DFT results

Compound & Symmetry & Case & observed & Theory & Remark & Total magnetic moment per atom [μB per atom] \\
\hline
Mn4FePtNi4 & P4mm & - & - & PBEsol+SOC & - & 2.03 \\
Sc2MnCo3 intermetallic & Cmmm & - & - & optB88-vdW & - & 0.75 \\
CoRuAl6 intermetallic & R3m & - & - & DFT-PBEsol & - & 0.10 \\
NpCo2 intermetallic & Fd-3m & - & - & DFT-PBEsol & doubtful: the run may have ended in a false, metastable or unconverged electronic or spin state & 0.00 \\
FeNbF6 & Fm-3m & spins alternating (311) planes & - & vdW-DF2 & - & 0.00 \\
hafnium cobalt carbide (Hf2Co6C) & Fm-3m & spins alternating (111) planes & - & DFT-PBEsol & - & 0.00 \\
FePt3 intermetallic & I4/mmm & - & Fe0.25Pt0.75 (alloy, Fm-3m): saturation moment per atom = 0.94 μB (4.2 K, magnetization) & r2SCAN+SOC & - & 1.03 \\
manganese cobalt germanide (Mn2CoGe) & F-43m & at 16 GPa & Mn2CoGe (F-43m) at ambient pressure: saturation moment per atom = 0.7475 μB (polycrystal, 5 K, SQUID) & hybrid DFT (HSE06) & doubtful: the run may have ended in a false, metastable or unconverged electronic or spin state & 2.25 \\
cobalt nickel sulfide (CoNi3S4) & P-43m & - & - & SOGGA & - & 0.17 \\
Nb2MoCo intermetallic & P4/mmm & - & - & DFT (r2SCAN) & - & 0.33 \\
FeRuPt4Ni4 intermetallic & P4mm & +0.75% biaxial strain in the (110) plane & - & DFT-PBEsol & - & 0.62 \\
rhombohedral LaCrO3 & - & +3% biaxial strain in the (10-10) plane & - & DFT-PBEsol & - & 0.00 \\
vanadium manganese telluride (VMn3Te8) & R-3m & - & - & SCAN+rVV10 & - & 0.89 \\
molybdenum vanadium platinum selenide (MoVPt2Se8) & P2 & - & - & MS-B86bl & - & 0.08 \\
zirconium chromium indium carbide (Zr3CrIn2C2) & P3m1 & - & - & DFT (r2SCAN) & - & 0.26 \\
hafnium titanium manganese germanide (HfTiMn3Ge4) & Fmm2 & - & - & BEEF-vdW & - & 0.55 \\
Fe7Pd & I4/mmm & - & - & hybrid DFT (HSE06) & - & 2.56 \\
Fe3CoMnNi intermetallic & P4mm & on the lattice of Fe3CoPdNi & - & DFT-PBEsol & - & 1.91 \\
potassium cobalt fluoride (KCo2F5) & Imma & - & - & DFT (r2SCAN) & - & 0.00 \\
MnCo2Pb intermetallic & Fm-3m & on the lattice of MnCo2Sn & - & DFT (r2SCAN) & - & 1.33 \\
Ti2Ag3 intermetallic & I4/mmm & at 15 GPa & - & hybrid DFT (HSE06) & - & 0.44 \\
uranium rhodium silicide (URh2Si2) & P4/nmm & - & - & DFT-PBEsol & - & 0.23 \\
cesium rubidium gadolinium sulfide (CsRb3Gd4S8) & R-3m & on the lattice of CsRb3Gd4Se8 & - & DFT (r2SCAN) & - & 1.75 \\
Cr5Fe3 intermetallic & Cmmm & - & - & DFT-PBEsol & - & 0.67 \\